According to PBEsol+U+SOC, GdSn3 (#123) has a density of states within about 0.4 eV of the Fermi level of 0.477 states/eV per atom, a largest spin moment on one atom of 6.905 μB and a largest orbital moment on one atom, in size of 0.005 μB.
At the GAM level, Cd2MgTe4Zn (#111) shows an elastic Debye temperature of 175.1 K.
At the vdW-DF level, Au2Ba (#191) shows a bulk modulus of 45 GPa.
According to DFT-PBEsol, K2NbO6Ta (#160) has a mean electron mass of 0.49 electron masses.
According to hybrid DFT (HSE06), MoCo4Al5 (P4/mmm) (+2.4% biaxial strain in the (001) plane) has a volume of 12.2 Å³ per atom.
According to hybrid DFT (HSE06), BaBi2Ca2OSr (#107) has a calculated band gap of 1.21 eV.
According to SevenNet-l3i5 (machine-learned potential), As3Ga4In3P4 (#160) has a bulk modulus of 58 GPa.
At the hybrid DFT (HSE06) level, GaHf3MnSb2Zr2 (#38) (opposite spins on successive (100) layers) shows a calculated band gap of 0.00 eV.
At the DFT-PBEsol level, AgCo2Cu2Al5 (C2/m) shows a density of states within about 0.2 eV of the Fermi level of 0.453 states/eV per atom.
Experiment gives H2NiO2 (P-3m1) a volume of 7.80 Å³/atom (293 K, diffraction). At the rev-vdW-DF2 level, H2NiO2 (#12) shows a volume of 7.6 Å³ per atom.
According to r2SCAN+D3(BJ), AgGaSTe (#156) (remark: doubtful) has a lattice constant c of 16.57 Å.
According to hybrid DFT (HSE06), AlCdPt2 (#123) has a calculated band gap of 0.00 eV.
At the hybrid DFT (HSE06) level, BrCsF6 (#166) (ε_[0001] = +1.5%, uniaxial) shows a mean transverse strain of -0.456 %.
According to DFT (r2SCAN), Ba2F2Li2STe (#99) has a volume of 22.3 Å³ per atom.
According to DFT-PBEsol, MgBeMn2Te4 (R3m) (remark: not the ground state) has an elastic constant C44 of 10.44 GPa, a largest spin moment on one atom of 4.354 μB, a Poisson's ratio (Hill average) of 0.359, a longitudinal speed of sound in a polycrystal of 3.584 km/s, a transverse speed of sound in a polycrystal of 1.680 km/s and an elastic Debye temperature of 183.5 K.
As measured, Sr2LaFe3O9 (phase not stated) has an ordered moment of 2.8 μB (for Fe, Fe5+ site, charge-ordered state, approximate, neutron diffraction). At the TM level, Sr2LaFe3O9 (P-3m1) shows a density of states within about 0.4 eV of the Fermi level of 0.328 states/eV per atom, a spin polarisation near the Fermi level of -45.20 % and a largest spin moment on one atom of 2.896 μB.